First-principles data

Q: What does TPSS give for Mg2PbSnSe4 in P2/m?
A: The hole effective mass m_h* harmonically averaged over directions is 0.262 mₑ.

Q: What does PBEsol give for In2SnP in P6_3/mmc (remark: without LO-TO splitting)?
A: The highest-frequency Γ mode without LO–TO splitting is 194 cm⁻¹.

Task: estimate the PET-OMat-S (machine-learned potential) result for TiCo5As in P4/mmm (remark: without LO-TO splitting).
Answer: highest-frequency Γ mode without LO–TO splitting 284 cm⁻¹

Task: estimate the r²SCAN result for InSc4N5 in I4/m ((001) biaxial strain, ε = +1.5%).
Answer: calculated bandgap energy 1.33 eV

Task: estimate the MS-B86bl result for Cu2SnP2 in P-3m1.
Answer: calculated bandgap energy 0.00 eV

Q: What does MACE-MPA-0 (machine-learned potential) give for RbPbCl3 in I4/mcm?
A: The mean atomic volume is 35.5 Å³/atom.

Task: estimate the MACE-MPA-0 (machine-learned potential) result for HfCo4Ge6 in I-42m (-0.5% uniaxial strain along [110]).
Answer: E_strain 0.144 meV/atom and uniaxial stress (tension positive) -0.633 GPa

Q: What does SevenNet-l3i5 (machine-learned potential) give for WCo2Ni in I-4m2?
A: The second-order elastic constant C44 is 158.5 GPa and the Voigt-Reuss-Hill Poisson ratio ν_VRH is 0.338.

Q: What does HSE03 give for Cs2AgSiBr5Cl in I4mm (remark: doubtful: this method may have relaxed the cell to another structure than the given one)?
A: The mean atomic volume is 32.3 Å³/atom.

Task: estimate the rVV10 result for C10H16N2O2 in P-1 (pressurized to 1 GPa).
Answer: calculated minimum direct band gap 3.019 eV

Task: estimate the PBE+U result for MnHgCoF6 in P4_2nm.
Answer: net magnetization 0.89 Bohr magnetons per atom

Task: estimate the BEEF-vdW result for Ba2CoNaN in P4/mmm.
Answer: bulk elastic modulus 39 GPa

Task: estimate the PBEsol result for Sr4Te3S in Pm-3m.
Answer: mean atomic volume 33.9 Å³/atom

Task: estimate the M06-SX result for Ag2InAsS4 in Ama2 (remark: doubtful: the cells may differ in a second way, such as a distortion that only some of them made, so their differences needn't come from the stated change).
Answer: calculated bandgap energy 2.68 eV

Q: What does r²SCAN give for Zn3Pb5Se4Te4 in Cm?
A: The ⟨d_NN⟩ (Pb site, 4-fold coordination) is 3.083 angstrom.

Task: estimate the PBEsol result for InGaAl5Sb7 in R3m.
Answer: calculated bandgap energy 0.29 eV

Task: estimate the MS0 result for OsPt6Ni in P4/mmm.
Answer: calculated bandgap energy 0.00 eV

Q: What does OFR2 give for La3YIn4 in P4/mmm?
A: The DOS near E_F (about ±0.2 eV) is 0.536 states/eV per atom.

Q: What does r²SCAN give for IrAsTe in Pca2_1 (ε_[010] = -0.75%, uniaxial)?
A: The hole effective mass m_h* harmonically averaged over directions is 0.342 mₑ, the median of the optical transition energies is 3.745 eV, the E_strain is 1.063 meV/atom and the uniaxial stress (tension positive) is -2.256 GPa.

Task: estimate the SevenNet-0 (machine-learned potential) result for Fe4Pt3Pd2 in C2/m.
Answer: lowest optical phonon frequency at Γ (imaginary shown as negative) 54.98 cm⁻¹

Q: What does MVS give for MnS2 in P-3m1 (+3.6% biaxial strain in the (0001) plane)?
A: The calculated bandgap energy is 0.00 eV.
Experimentally, unstrained MnS2 (Pa-3) has a band gap of 2.0 eV (approximate value quoted from Zhou et al.).

Q: What does r²SCAN give for AgCuHgGeTe4 in Ama2?
A: The DOS near E_F (about ±0.4 eV) is 0.380 states/eV per atom.

Task: estimate the PBEsol+DMFT result for Co6BSnPb in F-43m.
Answer: calculated bandgap energy 0.00 eV

Task: estimate the PBEsol result for Zr3Co2Cu in P4/mmm (+1% biaxial strain in the (001) plane, other dimensions held).
Answer: DOS near E_F (about ±0.2 eV) 0.946 states/eV per atom, E_strain 2.704 meV/atom and direction-averaged in-plane stress σ_ip (positive for tension) 3.260 GPa